Simulation summary

Within r²SCAN, B2MgOs [Pnma, orthorhombic] is found to have a volume per atom of 11.0 Å³/atom.

FePt2ScO6 [Cccm] was studied in r2SCAN+U, where its volume per atom equals 11.3 Å³/atom.

Within HSE06+D3, Cl2ISb [P21/c, monoclinic] is found to have a volume per atom of 31.7 Å³/atom.

Within r²SCAN, MgZnO2 [P4/nmm] is found to have a volume per atom of 9.5 Å³/atom.

AsNa [Immm, orthorhombic] was studied in r²SCAN, where its volume per atom equals 22.8 Å³/atom.

Within r2SCAN+rVV10, Ga19P7Se13 [Cm, monoclinic] is found to have a volume per atom of 23.0 Å³/atom.

Within r2SCAN+U, MgMnO8Ti3 [R3m, rhombohedral] is found to have a volume per atom of 11.6 Å³/atom.

Within HSE, Ge3Li2N4O4Zn3 [P2221, orthorhombic] is found to have a volume per atom of 11.1 Å³/atom.

Within HSE06+D3, aluminum monoselenide [P63/mmc, hexagonal] is found to have a volume per atom of 23.9 Å³/atom.

Within r2SCAN+U, BaCrFeO8Rb2 [R3m, rhombohedral] is found to have a volume per atom of 16.5 Å³/atom.

Experiment gives ZrHg3 (Pm-3m) a volume of 20.79 Å³/atom (diffraction). ZrHg3 [Pm-3m] was studied in r²SCAN, where its volume per atom equals 21.4 Å³/atom.

Within r²SCAN, Ca3Nb2O12Ta4 [Pmm2, orthorhombic] is found to have a volume per atom of 12.5 Å³/atom.

In7Sb3Te6 [F222] was studied in HSE, where its volume per atom equals 36.7 Å³/atom.

Within r²SCAN, NdZnSi [P-6m2] is found to have a volume per atom of 21.2 Å³/atom.

Within r²SCAN, Be2SnGeP4 [I-4] is found to have a volume per atom of 18.7 Å³/atom.

C2La2N [I41/amd, tetragonal] was studied in r²SCAN, where its volume per atom equals 17.6 Å³/atom.